Simulation summary

cubic perovskite BaFeO₃ | r2SCAN | mean atomic volume 12.2 Å^3/atom [experimental value: BaFeO3 (R3m): volume = 13.08 Å³/atom (293 K, diffraction)]